DFT results

Experimentally, unstrained LaCuOS (P4/nmm) has a volume of 17.00 Å³/atom (diffraction). PBEsol predicts that LaCuOS (P4/nmm) (under uniaxial strain of -1.5% in the [110] direction) has a volume of 16.2 Å³ per atom.